DFT results

According to GW (G0W0 from PBE), W3MoSe8 (Pmm2) has a calculated bandgap energy of 1.1 eV.
At the r2SCANh level, monoclinic ordered Hf0.75Zr0.25O2 (C2/m, #12) (-2% biaxial strain in the (001) plane) shows a calculated bandgap energy of 5.4 eV.
At the r2SCAN meta-GGA level, monoclinic Y7AlN8 (Cm, #8) shows a heat of formation of -1.7 eV per atom.
At the DFT (PBE) level, Pb3Si (R3m) shows a K_0 of 32 GPa.
According to DFT (PBEsol), Co2PAs2Cl (P21) (+1.2% shear strain between [001] and [010]) (remark: doubtful: the average over energy may be far from the value at the Fermi level itself, and can even change the other way) has an electronic density of states near the Fermi level (within about 0.4 eV) of 0.355 states/eV per atom.
At the r2SCAN meta-GGA level, zinc-blende Si0.5Ge0.5 shows a cell volume per atom of 21 Å³ per atom.
According to MACE-MPA-0 (machine-learned potential), orthorhombic disodium tin trioxide (Cmcm, #63) has a cell volume per atom of 15 Å³ per atom.
At the PET-OMat-S (machine-learned potential) level, PdAgSn2Al2 (P-6m2) shows a K_0 of 65 GPa.
At the MACE-MPA-0 (machine-learned potential) level, tetragonal ScZnGaC2 (P-4m2, #115) shows a cell volume per atom of 14 Å³ per atom.
According to DFT (PBE), tetragonal Pb2HfNbO6 (P4/mmm, #123) has a heat of formation of -2.3 eV per atom.
According to SevenNet-l3i5 (machine-learned potential), orthorhombic HfNb3O8 (Pmmm, #47) has a K_0 of 224 GPa.
At the DFT-LDA level, cubic rubidium hexaiodopalladate(IV) (Fm-3m, #225) (+3% uniaxial strain along [111], other dimensions held) shows a calculated bandgap energy of 0.0 eV.
According to optB88-vdW, K2NiF4-type Sr2MoO4 (remark: without LO-TO splitting) has a maximum zone-center phonon frequency (no LO-TO splitting) of 650 cm-1.
At the DFT-LDA level, ReO3-type tungstic oxide (-1.6% uniaxial strain along [001]) shows a strain energy per atom of 8.416 meV atom⁻¹ and a uniaxial stress (+ tensile, − compressive) of -11.86 GPa.
At the PET-OMat-S+D3(BJ) (machine-learned potential) level, trigonal ZrSnO4 (P-3m1, #164) (+1.5% biaxial strain in the (0001) plane, other dimensions held) shows a strain energy per atom of 7.464 meV atom⁻¹ and a mean in-plane stress σ_∥ (positive = tensile) of 5.615 GPa.
According to DFT (PBEsol), a two-dimensional structure of germanium disulphide (+0.8% biaxial strain in its plane) has a CBM depth below vacuum of 4.3 eV.
According to DFT-LDA, SrCaZr2O6 (Imm2) (at 10 GPa) has a min. optical phonon freq. at Γ (imag. as negative) of -74.27 cm-1, an average electronic part of the relative permittivity of 4.681 and a direction-averaged n(0) of 2.164.
At the DFT (PBEsol) level, hexagonal W2CrN3 (P-6m2, #187) (remark: not the ground state) shows an electronic density of states near the Fermi level (within about 0.2 eV) of 0.772 states/eV per atom, a degree of spin polarisation around E_F of 37.30 % and a highest spin magnetic moment among all atomic sites of 1.459 μB.
In the lab, Cu2O (Cu2O type, Pn-3m) at ambient pressure shows a density of 6.1 g/cm³ (293 K, X-ray density). In the lab, Cu2O (cubic, Pn-3m) at ambient pressure shows a = 4.26 Å. According to DFT (PBEsol), cuprite dicopper oxide (at 9 GPa) has an a-axis lattice constant of 4.148 Å, a D_calc of 6.659 g/cc, a mean NN distance of 1.796 Å, a shortest Cu–neighbor distance in the first coordination shell of 1.796 Å, a first-shell Cu bond distance (max.) of 1.796 Å and a volumetric change of -5.840 %.
According to r2SCAN meta-GGA, orthorhombic AgAuO (Cmme, #67) has an average electron effective mass of 0.49 m_e.
At the DFT (PBEsol) level, tetragonal Ag2CuIn (I-4m2, #119) (on the lattice of Ag2CuAl) shows an electronic density of states near the Fermi level (within about 0.2 eV) of 0.291 states/eV per atom and a Fermi velocity averaged over the Fermi surface of 11.35 10⁵ m/s.
At the RPBE level, PbGe (I-4m2) shows an electronic density of states near the Fermi level (within about 0.2 eV) of 0.541 states/eV per atom and a Fermi velocity averaged over the Fermi surface of 11.27 10⁵ m/s.
According to CHGNet 0.3.0 (machine-learned potential), monoclinic ordered In0.75Sc0.25N (Pm, #6) has a cell volume per atom of 16 Å³ per atom.
According to WC, orthorhombic Ti2NbCN2 (Imm2, #44) has an electronic density of states near the Fermi level (within about 0.2 eV) of 0.368 states/eV per atom.
Experiment gives unstrained PbO (P4/nmm) a smallest direct gap of 2.84 eV (300 K, optical absorption). According to HSE06@PBE, alpha-PbO (P4/nmm) (-1.5% biaxial strain in the (001) plane, other dimensions held) has a calculated minimum vertical band gap of 3.334 eV.
According to DFT (PBEsol), Mg2ZnO3 (P-3m1) (+0.5% biaxial strain in the (11-20) plane) has an a-axis lattice constant of 3.006 Å, a lattice constant c of 7.344 Å, a D_calc of 4.700 g/cc, a mean NN distance of 2.109 Å, a shortest Mg–neighbor distance in the first coordination shell of 2.099 Å and a first-shell Mg bond distance (max.) of 2.124 Å.
At the HSE06 hybrid DFT level, tetragonal RbNaO (P4/nmm, #129) shows a calculated minimum vertical band gap of 2.151 eV.
According to r2SCAN+rVV10, orthorhombic Nb2MoRu3Si3 (Amm2, #38) (remark: doubtful: it includes the strain energy of another functional's geometry) has a heat of formation of -0.6 eV per atom.
At the PET-OMat-S (machine-learned potential) level, ZnTiNiO4 (Imma) shows a cell volume per atom of 11 Å³ per atom.
According to DFT-LDA, monoclinic MgPbGe2N4 (Cm, #8) has a directionally averaged hole effective mass (harmonic mean) of 0.997 m_e.
At the HSE06@PBE level, cubic Ba2PTaO6 (Fm-3m, #225) shows a calculated bandgap energy of 3.1 eV.
At the LAK level, hexagonal RuTiCN (P63mc, #186) shows an electronic density of states near the Fermi level (within about 0.2 eV) of 0.407 states/eV per atom.